DFT results

monoclinic ordered SbAsSe1.5Te1.5 in Cm, neutral Sb-site vacancy (VSb) (site 1 of 2), periodic cell with 30 atoms; PBE+D3(BJ); calculated widest gap near the Fermi level: 0.323 eV; calculated gap between filled and empty levels: 0.000 eV
hexagonal Ba4Nb2O9 in P6_3/m; PBE0@PBE; calculated widest gap near the Fermi level: 6.263 eV; calculated gap between filled and empty levels: 6.263 eV
tetragonal ordered CuGa0.5Al0.5Se2 in I-4; PBE0; calculated widest gap near the Fermi level: 2.566 eV; calculated gap between filled and empty levels: 2.566 eV [experimental value: CuGa0.5Al0.5Se2 (alloy): band gap = 2.21 eV (single crystal, 10 K, from A exciton series, wavelength-modulated reflectivity)]
triclinic Hg2ZnTe3 in P1; HSEsol; calculated widest gap near the Fermi level: 0.432 eV; calculated gap between filled and empty levels: 0.432 eV
monoclinic GeSi2O6 in C2, Al dopant on a Ge site (AlGe), 1/4 substitution; HSE06+D3(BJ); calculated widest gap near the Fermi level: 5.850 eV; calculated gap between filled and empty levels: 0.623 eV; net spin moment of the cell: 1 μB; largest spin moment on one atom: 0.255 μB
chalcopyrite MgSiAs2 in I-42d, P substituting for As, 1 in 16; DFT (PBEsol); calculated widest gap near the Fermi level: 1.046 eV; calculated gap between filled and empty levels: 1.046 eV [experimental value: undoped MgSiAs2 (I-42d): band gap = 1.83 eV]
monoclinic LaYTa2O8 in P2; WC; calculated widest gap near the Fermi level: 3.883 eV; calculated gap between filled and empty levels: 3.883 eV
Cu2HgSiSe4 in I-4, In substituting for Si, 1 in 4; r2SCAN meta-GGA; calculated widest gap near the Fermi level: 0.323 eV; calculated gap between filled and empty levels: 0.000 eV
H3OCl, S dopant on an O site (SO) in a sheet, 1/4 substitution; HSE06 hybrid DFT; calculated widest gap near the Fermi level: 6.942 eV; calculated gap between filled and empty levels: 6.942 eV
LuScSi2O7 in C2; r2SCAN meta-GGA; calculated widest gap near the Fermi level: 5.331 eV; calculated gap between filled and empty levels: 5.331 eV
half-Heusler ZrCoBi, Sb dopant on a Bi site (SbBi), 1/8 substitution; DFT (PBE); calculated widest gap near the Fermi level: 1.024 eV; calculated gap between filled and empty levels: 1.024 eV
wurtzite CdTe, neutral Cd-site vacancy (VCd), periodic cell with 36 atoms; PBE+D3(BJ); calculated widest gap near the Fermi level: 0.850 eV; calculated gap between filled and empty levels: 0.000 eV [experimental value: CdTe (P63mc): band gap = 1.47 eV (film, UV-Vis absorption)]
rhombohedral Au3NbSe3S in R3m, Ta dopant on a Nb site (TaNb), 1/4 substitution; HSE06@PBE; calculated widest gap near the Fermi level: 1.139 eV; calculated gap between filled and empty levels: 1.139 eV
BiTeI in P63mc, S substituting for I, 1 in 8; HSE06 hybrid DFT; calculated widest gap near the Fermi level: 1.382 eV; calculated gap between filled and empty levels: 0.000 eV; net spin moment of the cell: 0.999 μB; largest spin moment on one atom: 0.264 μB [experimental value: undoped BiTeI (trigonal polar layered, P3m1): band gap = 0.36 eV (optical spectroscopy)]
orthorhombic YAlO3 in Imma; HSE06@PBE; calculated widest gap near the Fermi level: 6.234 eV; calculated gap between filled and empty levels: 6.234 eV
rhombohedral TiSiC2 in R3m; HSE06 hybrid DFT; calculated widest gap near the Fermi level: 2.058 eV; calculated gap between filled and empty levels: 2.058 eV